compound & symmetry & case & method & remark & result & measured \\
\hline
β-gallium(II) sulfide & P6_3/mmc, hexagonal & - & PET-OMAD-S+D3(BJ) (machine-learned potential) & - & volume per atom 20.2 Å³/atom & volume 21.57 Å³/atom (diffraction) \\
MoB-type tungsten monoboride(110) slab & - & slab thickness = 5.5 Å & PBEsol & - & surface energy 2.94 J/m^2 & - \\
tetragonal Ca3H2I4(100) slab & I4/mmm, tetragonal & slab thickness = 13.4 Å & PBEsol & - & ionization potential (IP) 6.00 eV & - \\
ZnTe & - & (10-10) film, about 11 Å thick, with S for the outermost Te & WC & - & calculated band gap E_g 1.33 eV & - \\
tetragonal Ta2NbC3 (tantalum niobium carbide) & I4/mmm, tetragonal & - & PBEsol & - & volume per atom 11.0 Å³/atom & - \\
orthorhombic Pb2TiSnO6 (lead titanium tin oxide) & Amm2, orthorhombic & (010) face, slab thickness = 12.0 Å & PBE & - & mean nearest-neighbor separation 2.034 Å; film thickness (nucleus to nucleus) 11.84 Å; minimum interatomic distance 1.759 Å & - \\
monoclinic Ti2Na2AgKO6 & C2, monoclinic & - & SevenNet-0 (machine-learned potential) & doubtful: the cell and its end members may not have kept one structure & excess enthalpy over a mechanical mixture of C2/c KNaTiO3 and C2/c AgNaTiO3 1.997 meV per atom & - \\
CuPt-ordered InAlP2 & R3m & - & PBEsol & - & volume per atom 22.8 Å³/atom & - \\